First-principles data

As measured, Th3P4 (I-43d) has a band gap of 0.43 eV (Th3P4 type). HSE06 hybrid DFT gives Th₃P₄ (I-43d) a calculated largest energy gap near the Fermi level of 0.675 eV and a calculated HOMO-LUMO energy gap ΔEHL of 0.675 eV.
PBEsol+DMFT predicts that a Ru-on-Ta substitution (RuTa) (site 4 of 4) in BaTa₆O₁₆ (Amm2) (16.7% Ru-doped) has a largest long-lived d-shell local moment in the paramagnetic state of 1.588 μB and a largest instantaneous d-shell moment m_inst of 2.153 μB.
DFT (PBEsol) gives the (0001) surface of TiCo3 (R-3m) (18.4 Å film) a calculated band gap of 0.00 eV.
r2SCAN meta-GGA gives the (11-20) surface of Ni₂CuAl₅ (R3m) (film 6.9 angstroms in thickness) an average nearest-neighbor distance ⟨dNN⟩ of 2.433 Å, a distance between the top and bottom atomic planes of the slab of 5.730 Å and a shortest interatomic distance d_min of 2.294 Å.
DFT (PBEsol) predicts that SrGe2 (R-3m) has a bulk modulus K of 51 GPa.
r2SCAN meta-GGA gives BaGaAlSeS₃ (Aem2) a volume per atom of 26.8 Å^3/atom.
HSE06 hybrid DFT predicts that Ba₂Au₆ZnGa (R-3m) (remark: doubtful: it includes the strain energy of another functional's geometry) has a ΔEf of -0.50 eV/atom.
HSE06 hybrid DFT predicts that AuAlS₂ (C2/m) has a lattice parameter a of 6.147 Å, a lattice parameter b of 3.549 Å, a cell parameter along the c axis of 7.421 Å, a D_calc of 6.149 g/cm^3, an average nearest-neighbor distance ⟨dNN⟩ of 2.329 Å and an average bond length from S to its 4 closest atoms of 2.381 Å.
OFR2 predicts that TiTa (P4/nmm) has a calculated band gap of 0.00 eV.
DFT (PBEsol) gives Zr3Co8In (P3m1) a lattice parameter a of 4.808 Å and a cell parameter along the c axis of 7.890 Å.
HISS predicts that the (001) surface of Mg₂C₃ (Pnnm) (film 9.3 angstroms in thickness) (remark: doubtful: it includes the strain energy of another functional's geometry) has a γ_surf of 1.12 J/m2.
DFT (PBEsol) predicts that the (010) surface of MoRu3Ni2 (Amm2) (4.0 Å film) has a work function Φ of 4.50 eV.
Measurements on undoped GeS2 (phase not stated) find a band gap of 3.4 eV. HSE06 hybrid DFT predicts that an I-on-S substitution (IS) (site 2 of 3) in GeS₂ (Fdd2) (1/24 substitution) (remark: doubtful: a hybrid seldom loses a moment, so this one has probably kept a false state from its start) has a calculated largest energy gap near the Fermi level of 1.824 eV, a calculated HOMO-LUMO energy gap ΔEHL of 0.000 eV, a net magnetic moment of the simulation cell (spin only) of 0.000 μB and a largest local spin magnetic moment μ_spin of 0.000 μB.
r2SCAN meta-GGA gives FeZn₂ (Cmcm) a density of electronic states g(E) within roughly 0.2 eV on either side of the Fermi level of 0.313 states/eV per atom, a spin polarisation of the electronic states near the Fermi level of -13.85 % and a largest local spin magnetic moment μ_spin of 2.739 μB.
HSE06 hybrid DFT predicts that the (10-11) surface of Ta₇Ir₆ (R-3m) (film 13.4 angstroms in thickness) has a work function Φ of 4.48 eV.
optB88-vdW gives Ag3Au5Sn (Imm2) (remark: doubtful: it includes the strain energy of another functional's geometry) a ΔE_mix vs. I4/mmm Ag₈Sn and I4/mmm Au₈Sn of -51.09 meV/atom.
HSE06 hybrid DFT gives MoPd₄ (I4/m) a density of electronic states g(E) within roughly 0.4 eV on either side of the Fermi level of 0.576 states/eV per atom.
Experiment gives WS2 (R3m) an optical gap of 2.0 eV (nanostructure, 1 layer, 295 K, photoluminescence). HSEsol predicts that a nanosheet of 3R-WS₂ (R3m) (2-layer slab) has a calculated band gap of 1.86 eV.
r2SCAN meta-GGA gives Pt₄NiAl₂Co₃ (Amm2) an average bond length from Co to its 14 closest atoms of 2.795 Å.
r²SCAN+rVV10 gives Cr₂Ga₂Se₃S₃ (Cm) an effective mass of electrons of 0.83 m_0.
r2SCAN meta-GGA gives the (10-10) surface of Ti₂Co₃Ga (P-3m1) (film 7.1 angstroms in thickness) (remark: doubtful) a net spin moment of 0.39 μB/atom.
DFT (PBEsol) predicts that Ta substituting for Np in NpAl2 (Fd-3m) (1 in 8) has a lattice parameter a of 7.585 Å, an average nearest-neighbor distance at the 16-coordinate dopant site of 3.153 Å and a change in average atomic volume of -2.287 %.
DFT (PBEsol) predicts that a Ge-on-Ga substitution (GeGa) in Ag₂Ga₂S₃Te (C2) (1/8 substitution) has a substitution energy E_sub of 1.58 eV.
EV93 gives AuSe6Br2 (P-1) (remark: doubtful: the average over energy may be far from the value at the Fermi level itself, and can even change the other way) a density of electronic states g(E) within roughly 0.4 eV on either side of the Fermi level of 0.293 states/eV per atom.